DFT results

wurtzite SiC, -2% strain applied along the [1-100] axis | LDA | atomic volume 10 Å³/atom [experimental value: unstrained SiC (P63mc): volume 10.34 Å³/atom (diffraction)]
ZnHfP2 (space group R3m, No. 160) | LAK | atomic volume 24 Å³/atom
ScMn6Ge6 (space group P6/mmm, No. 191) | GGA-PBE | atomic volume 14 Å³/atom [experimental value: volume 14.33 Å³/atom (diffraction)]
Cu2AlGaO4 (space group P-31m) | MACE-MPA-0 (machine-learned potential) | atomic volume 11 Å³/atom
SnSiO4 (space group P2) | MACE-MPA-0 (machine-learned potential) | atomic volume 15 Å³/atom
Ti2SeS (space group Imm2) | PET-MAD-S 1.6 (machine-learned potential) | atomic volume 16 Å³/atom
Mg2Hg3Zn3S8 (space group P3m1), -2% biaxial strain in the (0001) plane | GGA-PBE | atomic volume 23 Å³/atom
ScInAl4N6 (space group Cm, No. 8), -1.5% biaxial strain parallel to (001) | GGA-PBE | atomic volume 12 Å³/atom
PtCu3Al (space group R3m, No. 160) | PET-OMat-S (machine-learned potential) | atomic volume 13 Å³/atom
Nb3Mo3AgAl (space group Pmm2, No. 25), +1.2% strain applied along the [010] axis | r²SCAN | atomic volume 17 Å³/atom
LaFe2As2 (space group P3221) | GGA-PBE | atomic volume 19 Å³/atom
MgZn5O6 (space group P3m1, No. 156), +1.5% biaxial strain parallel to (10-10) | PET-OMAD-S (machine-learned potential) | atomic volume 12 Å³/atom
ordered In1.5Al1.5N2Sb (space group P3m1, No. 156) | LDA | atomic volume 17 Å³/atom
InAl2As3 (space group P3m1, No. 156), -3% biaxial strain parallel to (0001) | GFN1-xTB (tight binding) | atomic volume 22 Å³/atom
Mg2SiO4 (space group I4/mmm, No. 139), at 2.5 gigapascals | GGA-PBE | atomic volume 9 Å³/atom [experimental value: Mg2SiO4 (Pnma) at ambient pressure: volume 10.31 Å³/atom (77 K, diffraction)]
4H hexagonal Ag | GFN1-xTB (tight binding) | atomic volume 19 Å³/atom [experimental value: volume 18.04 Å³/atom (diffraction)]
ordered Na0.5Li0.5NbSe3 (space group R3, No. 146) | GGA-PBE | atomic volume 24 Å³/atom
antiferrodistortive SrTiO3 | SevenNet-l3i5+D3(BJ) (machine-learned potential) | atomic volume 12 Å³/atom [experimental value: volume 11.84 Å³/atom (diffraction)]
InSe (space group Pnnm, No. 58) | PET-MAD-S 1.6 (machine-learned potential) (remark: doubtful: it relaxed to a cell whose proportions differ from the given one's by over 8%) | atomic volume 28 Å³/atom
rock salt AlSb (space group Fm-3m, No. 225) | GGA-PBEsol | atomic volume 23 Å³/atom [experimental value: AlSb (F-43m): volume 28.86 Å³/atom (diffraction)]
BaGe4 (space group I4/mmm, No. 139) | PET-OMat-S (machine-learned potential) | atomic volume 25 Å³/atom
MgSiP2O8 (space group Amm2, No. 38) | r²SCAN | atomic volume 10 Å³/atom
CoNi2Si6 (space group I4/mmm, No. 139), at 6 gigapascals | GGA-PBEsol | atomic volume 12 Å³/atom
La4Y2O9 (space group R3, No. 146) | r²SCAN | atomic volume 15 Å³/atom